Task: estimate the HSE06 result for cubic antiperovskite Ca₃SnO.
Answer: cell volume per atom 23 Å^3/atom
As measured, it has a volume of 22.59 Å³/atom (diffraction).

Q: What does r2SCAN give for rhombohedral Al1 As7 In6 in R3m, #160?
A: The CBM effective mass is 0.02 m₀.